{"compound": "BaPt2In3", "space_group": "#12", "method": "r²SCAN", "G-modulus [GPa]": 29, "E [GPa]": 78}
{"compound": "MgOsO4", "space_group": "#65", "method": "r²SCAN", "G-modulus [GPa]": 86, "E [GPa]": 221}
{"compound": "Cu15Hg8ReSi8Te24S8", "space_group": "P1", "method": "r2SCAN+rVV10", "G-modulus [GPa]": 22, "E [GPa]": 59}
{"compound": "β-gallium sesquiselenide", "space_group": "#9", "method": "r2SCAN+rVV10", "G-modulus [GPa]": 25, "E [GPa]": 61, "measured": "Ga2Se3 (F-43m): Young's modulus = 60.5 GPa (Berkovich nanoindentation)"}
{"compound": "La3IrCd3", "space_group": "Fd-3m", "method": "r²SCAN", "G-modulus [GPa]": 21, "E [GPa]": 57}
{"compound": "In32AsP31", "space_group": "#215", "method": "r2SCAN+rVV10", "G-modulus [GPa]": 34, "E [GPa]": 87}
{"compound": "HfTiGe4", "space_group": "Amm2", "method": "r²SCAN", "G-modulus [GPa]": 77, "E [GPa]": 190}
{"compound": "HgGa4As4S", "space_group": "#8", "method": "r2SCAN+rVV10", "G-modulus [GPa]": 39, "E [GPa]": 99}
{"compound": "CsCl-type ruthenium monoaluminide", "method": "r²SCAN", "G-modulus [GPa]": 116, "E [GPa]": 297, "measured": "shear modulus = 106 GPa (polycrystal, experimental column of Table 8), Young's modulus = 271 GPa (polycrystal, experimental column of Table 8)"}
{"compound": "Sm16RuZn7Sb32", "space_group": "#121", "method": "r2SCAN+rVV10", "G-modulus [GPa]": 35, "E [GPa]": 89}
{"compound": "Mg2InTaO6", "space_group": "#146", "method": "r2SCAN+rVV10", "G-modulus [GPa]": 88, "E [GPa]": 225}
{"compound": "CrNi15Si24", "space_group": "P3m1", "method": "r²SCAN", "G-modulus [GPa]": 67, "E [GPa]": 178}